Calculated properties

stannite copper cadmium germanium sulfide, V_Cd^{0}, supercell size: 32 atoms, reference: pure elements by MS0 (remark: doubtful: it includes the strain energy of another functional's geometry) => defect formation enthalpy ΔHf 1.9 eV
GaAg3Ca3 (P-1), Cd_Ga, site fraction 1/4 by LDA => N(E) within ~0.4 eV of EF 0.571 states/eV per atom
Mo5Nb4Ta (P4/mmm), (1 1 0)-oriented surface, 4.5-Å-thick slab by r2SCAN+SOC (remark: doubtful: it includes the strain energy of another functional's geometry) => surface energy γ 2.8 J/m^2
rhombohedral perovskite LAO by AM05 => theoretical widest DOS gap near the Fermi level EF 3.919 eV, theoretical E_LUMO − E_HOMO 3.919 eV; vs observed: band gap = 5.6 eV (single crystal, optical measurement)
AuAgCs2Br6 (I4/mmm) by GGA-PBEsol => V/N 33 Å³ per atom
Sc4GaGeC2 (P-6m2), (11-20) surface, 4.9 Å film by GGA-PBEsol => N(E) within ~0.2 eV of EF 0.294 states/eV per atom
Sc2SbSe (Pnma), (0 0 1)-oriented surface, 6.7-Å-thick slab by r2SCAN+SOC (remark: doubtful: it includes the strain energy of another functional's geometry) => surface energy γ 1.3 J/m^2
In8Te5SeS2, sheet by r²SCAN => mean NN distance 2.684 angstrom, thickness between the outermost atoms 5.710 angstrom, lattice constant a 8.376 angstrom, unit-cell parameter b 14.46 angstrom, Se–neighbour distance averaged over the 3 closest atoms 2.659 angstrom, Te–neighbour distance averaged over the 3 closest atoms 2.836 angstrom
Cd4HgS3Se2 (R3m) by GGA-PBEsol => wavenumber of the lowest-lying optical phonon at the Brillouin zone centre (negative if imaginary) 21.09 1/cm
Mo8W (I4/mmm), (1 0 1)-oriented surface, 8.9-Å-thick slab by HISS => N(E) within ~0.2 eV of EF 0.506 states/eV per atom
barium zincate (Pnma), (1 0 0)-oriented surface, 9.0-Å-thick slab by GGA-PBEsol => surface energy γ 1.0 J/m^2
Cr3N2 (C2/m) by r²SCAN => lattice constant a 13.44 angstrom, unit-cell parameter b 2.704 angstrom, lattice parameter c 7.480 angstrom
Ir3Si (I4/mcm) by HSE06 (remark: doubtful: it includes the strain energy of another functional's geometry) => ΔEf -0.5 eV/atom; vs observed: formation enthalpy = -36.7 kcal/mol (298 K)
Pd3Fe (R-3m), (11-20)-oriented surface, 6.8-Å-thick slab by r2SCAN+rVV10 => N(E) within ~0.2 eV of EF 0.796 states/eV per atom, spin polarization near the Fermi level -43.30 %, largest atomic spin magnetic moment 3.457 μB
Al2BP2As (P3m1), Sb_As (next to 4 Al), site fraction 1/8 by MACE-MPA-0+D3(BJ) (machine-learned potential) => ΔE_sub 1.3 eV
Ni4PdLa (Cmmm), V_Ni^{0} (8-fold site), supercell size: 36 atoms, reference: pure elements by MACE-MPA-0 (machine-learned potential) (remark: doubtful: a label or description may not fit the structure that was computed) => defect formation enthalpy ΔHf 1.4 eV